As measured, SnO2 (P42/mnm) has a volume of 11.91 Å³/atom (diffraction). SnO$_2$ in No. 181 was studied in PET-OMAD-S (machine-learned potential), where its mean atomic volume equals 22.5 Å3/atom.

PbSn$_2$Si$_5$ in No. 6 was studied in PET-OMat-S (machine-learned potential), where its lowest Γ-point phonon frequency excluding acoustic modes (imaginary reported as negative) equals 47.03 1/cm.

A nanosheet of NaSbBr$_4$ (on the lattice of AgSbBr4) was studied in DFT-PBEsol, where its conduction-band effective mass equals 0.43 m0.

AlAg in R-3m was studied in SCAN, where its density of states within about 0.2 eV of the Fermi energy equals 0.325 states/eV per atom and its average electron speed at the Fermi level equals 9.680 10⁵ m/s.

Within DFT-r2SCAN, PtTiSiGe in No. 26 (+1.5% biaxial strain in the (001) plane) is found to have a maximum first-shell Pt–neighbour separation r$_{max}$ of 2.635 Å and a strain perpendicular to the (001) plane of -1.676 %.

Experiment gives Ta2O5 (phase not stated) a band gap of 3.9 eV. Within mBJ, Ta$_2$O$_5$ in No. 25 is found to have a computed band gap of 3.35 eV.

NiPtFe in No. 44 was studied in DFT-PBE, where its a-axis lattice constant equals 2.680 Å, its b-axis lattice constant equals 3.620 Å, its unit-cell parameter c equals 8.043 Å, its ρ equals 13.18 g/cm^3 and its average nearest-neighbor distance ⟨d$_{NN}$⟩ equals 2.597 Å.

Within DFT-PBE, AgLaO$_2$ in No. 194 (at 10 GPa) is found to have a volume strain ε$_V$ of -8.658 %.

monoclinic HfO$_2$ (+2% biaxial strain in the (001) plane, other dimensions held) was studied in DFT-PBE, where its conduction-band effective mass equals 1.54 m0.

Experimentally, unstrained Ga2Th (P6/mmm) has a = 4.249, c = 4.253 Å (diffraction). Ga$_2$Th in No. 191 (+1.5% biaxial strain in the (0001) plane) was studied in DFT-PBEsol, where its a-axis lattice constant equals 4.283 Å, its unit-cell parameter c equals 4.128 Å, its ρ equals 9.405 g/cm^3, its average nearest-neighbor distance ⟨d$_{NN}$⟩ equals 2.722 Å, its shortest Ga–neighbor distance in the first coordination shell equals 2.473 Å and its maximum first-shell Ga–neighbour separation r$_{max}$ equals 2.473 Å.

Within DFT-PBE, TiHfSr$_2$O$_6$ in No. 38 is found to have an a-axis lattice constant of 8.001 Å, a b-axis lattice constant of 5.765 Å, a unit-cell parameter c of 5.819 Å, a ρ of 6.156 g/cm^3, an average nearest-neighbor distance ⟨d$_{NN}$⟩ of 2.087 Å and a shortest Hf–neighbor distance in the first coordination shell of 2.026 Å.

GaInSe$_2$ in No. 123 (+4.5% biaxial strain in the (001) plane) was studied in SCAN, where its mean atomic volume equals 24.0 Å3/atom.

Within PET-OMat-S (machine-learned potential), ZrSi$_3$CGe$_3$ in No. 160 is found to have a mean atomic volume of 19.0 Å3/atom.

Al3PAs2 in Imm2 (on the lattice of Ga3PAs2) was studied in DFT-PBEsol, where its m$_h$* (harmonic average over directions) equals 0.319 m0.

In the lab, Mg (P63/mmc) shows a volume of 23.24 Å³/atom (diffraction). Within PET-OMat-S (machine-learned potential), fcc Mg is found to have a mean atomic volume of 22.9 Å3/atom.

Within TPSS, Pt4SiGe3 in Pm is found to have a density of states within about 0.2 eV of the Fermi energy of 0.249 states/eV per atom.